Calculated properties

* TaSi2(10-12) surface (P6422, hexagonal), outer planes as cut: Si/TaSi/Ta/TaSi at depths of 0.0/0.4/0.8/1.3 Å: optB88-vdW//rev-vdW-DF2 (remark: not checked against measurements) work function Φ 4.55 eV; vs expt.: TaSi2 (P6222): work function 4.71 eV (298 K)
* Mo5Si3(101) surface (I4/mcm, tetragonal), outer planes as cut: Si/Mo/Mo/Si at depths of 0.0/0.4/1.1/1.5 Å, axes: 9.7 × 9.7 × 4.9 Å: optB88-vdW//rev-vdW-DF2 (remark: not checked against measurements) work function Φ 4.58 eV
* ZrAl3(112) surface (I4/mmm, tetragonal), outer planes as cut: AlZr/Al2/AlZr/Al2 at depths of 0.0/0.7/1.4/2.1 Å, axes: 4.0 × 4.0 × 17.3 Å: optB88-vdW//rev-vdW-DF2 (remark: not checked against measurements) work function Φ 4.29 eV; vs expt.: ZrAl3 (phase not stated): work function 3.31 eV (1400 K, approximate)
* two layers of pseudomorphic Nb on Mo(110): r2SCAN+rVV10 (remark: the added element's arrangement is assumed) work function Φ 4.85 eV
* NiAl(320) surface (Pm-3m, cubic), unreconstructed, vicinal to (110), lowest-energy edge termination in PBEsol at midway chemical potentials, whose least coordinated atom is Al with 8 neighbours, with 0.5 more Al atoms per period than the crystal and its terraces would have: r2SCAN+rVV10 on rescaled PBEsol geometries (remark: not checked against measurements) work function Φ 4.57 eV; vs expt.: NiAl (CsCl structure (B2), Pm-3m): work function 4.81 eV ((110) face, photoemission low-energy cutoff)
* Ru(0001) covered with two pseudomorphic monolayers of Cu: r2SCAN+rVV10 (remark: the added element's arrangement is assumed) work function Φ 4.55 eV
* ZrSi2(111) surface (Cmcm, orthorhombic), outer planes as cut: Si/Zr/Zr/Si at depths of 0.0/0.1/0.9/1.0 Å, axes: 3.7 × 14.8 × 3.7 Å: r2SCAN+rVV10//rev-vdW-DF2 (remark: not checked against measurements) work function Φ 3.98 eV; vs expt.: ZrSi2 (Cmcm): work function 3.95 eV
* Ir(501) surface (Fm-3m, cubic), unreconstructed, vicinal to (100): LDA on rescaled PBEsol geometries (remark: not checked against measurements) work function Φ 5.64 eV; vs expt.: Ir (fcc, Fm-3m): work function 5.27 eV
* ScSi (Cmcm), (110) surface, outer planes as cut: Sc/Sc/Si/Si at depths of 0.0/1.0/2.1/2.7 Å, axes: 4.0 × 9.9 × 3.7 Å: r2SCAN+rVV10//rev-vdW-DF2 (remark: not checked against measurements) work function Φ 3.66 eV
* RhAl(111) surface (Pm-3m, cubic), outer planes as cut: Rh/Al/Rh/Al at depths of 0.0/0.9/1.7/2.6 Å: RPBE//rev-vdW-DF2 (remark: not checked against measurements) work function Φ 4.50 eV
* Rh2Si(102) surface (Pnma, orthorhombic), outer planes as cut: Si/Si2/Si/Rh at depths of 0.0/0.2/0.4/0.6 Å, axes: 5.5 × 3.9 × 7.4 Å: rev-vdW-DF2 (remark: not checked against measurements) work function Φ 4.74 eV
* PdAl (P213), (201) surface, outer planes as cut: Al/Al/Pd/Pd at depths of 0.0/0.3/0.5/0.7 Å: optB88-vdW//rev-vdW-DF2 (remark: not checked against measurements) work function Φ 4.62 eV
* Au(100) surface (Fm-3m, cubic), 16.5 Å slab, relaxed in the 1×1 cell, cut between atomic planes 2.06 Å apart: r²SCAN work function Φ 5.10 eV; vs expt.: work function 5.22 eV (fcc, single crystal, (100) face)
* WSi2, (3 3 -2) facet, C11b structure, unreconstructed, vicinal to (110), third lowest-energy edge termination in PBEsol at midway chemical potentials, whose least coordinated atom is W with 5 neighbours, with 1 fewer Si atom per period than the crystal and its terraces would have: LDA on rescaled PBEsol geometries (remark: not checked against measurements) work function Φ 4.31 eV
* VSi2(10-13) surface (P6222, hexagonal), outer planes as cut: V/Si2/Si/V2 at depths of 0.0/0.3/0.6/0.9 Å: r2SCAN+rVV10//rev-vdW-DF2 (remark: not checked against measurements) work function Φ 4.52 eV; vs expt.: VSi2 (P6222): work function 3.2 eV (298 K)
* Ni2Si(110) surface (Pnma, orthorhombic), outer planes as cut: Ni/Ni/Si/Si at depths of 0.0/0.4/0.5/0.7 Å, axes: 5.0 × 3.7 × 7.0 Å: optB88-vdW//rev-vdW-DF2 (remark: not checked against measurements) work function Φ 5.02 eV; vs expt.: Ni2Si (Pnma): work function 4.94 eV
* CoSi2(310) surface (Fm-3m, cubic): r2SCAN+rVV10//rev-vdW-DF2 (remark: not checked against measurements) work function Φ 4.69 eV; vs expt.: CoSi2 (Fm-3m): work function 4.55 eV (polycrystal)
* TiN(553) surface (Fm-3m, cubic), unreconstructed, vicinal to N-ended (111), second lowest-energy edge termination in PBEsol at midway chemical potentials, whose least coordinated atom is N with 2 neighbours, with 0.33 more N atoms per period than the crystal and its terraces would have: GGA-PBEsol (remark: not checked against measurements) work function Φ 7.20 eV; vs expt.: TiN (Fm-3m): work function 3.75 eV
* Rh(223) surface (Fm-3m, cubic), unreconstructed, vicinal to (111): RPBE on rescaled PBEsol geometries (remark: not checked against measurements) work function Φ 4.78 eV; vs expt.: Rh (fcc, Fm-3m): work function 4.8 eV (photoelectric)
* NiSi(101) surface (Pnma, orthorhombic), outer planes as cut: Si/Si/Ni2/Ni at depths of 0.0/0.6/0.8/2.2 Å, axes: 5.2 × 3.4 × 5.6 Å: rev-vdW-DF2 (remark: not checked against measurements) work function Φ 5.12 eV; vs expt.: NiSi (Pnma): work function 4.84 eV (approximate value)
* Ta(750) surface (Im-3m, cubic), unreconstructed, vicinal to (110): r2SCAN+rVV10 on rescaled PBEsol geometries (remark: not checked against measurements) work function Φ 4.55 eV; vs expt.: Ta (A2, Im-3m): work function 4.1 eV
* Pt2Si(213) surface (I4/mmm, tetragonal), outer planes as cut: Pt/Pt/Si/Pt at depths of 0.0/0.7/1.0/1.3 Å, axes: 4.0 × 4.0 × 6.0 Å: rev-vdW-DF2 (remark: not checked against measurements) work function Φ 5.10 eV; vs expt.: Pt2Si (I4/mmm): work function 5.6 eV
* bare cubic TaN(100), distorted: r2SCAN+rVV10 (remark: the thin slab distorts; the surface is metastable, as it has a lower form) work function Φ 3.35 eV
* NbSi2(10-12) surface (P6422, hexagonal), outer planes as cut: NbSi/Si/Si/Si at depths of 0.0/0.4/0.8/0.9 Å: RPBE//rev-vdW-DF2 (remark: not checked against measurements; the surface reconstructs far from this termination) work function Φ 3.87 eV; vs expt.: NbSi2 (P6222): work function 4.19 eV (298 K)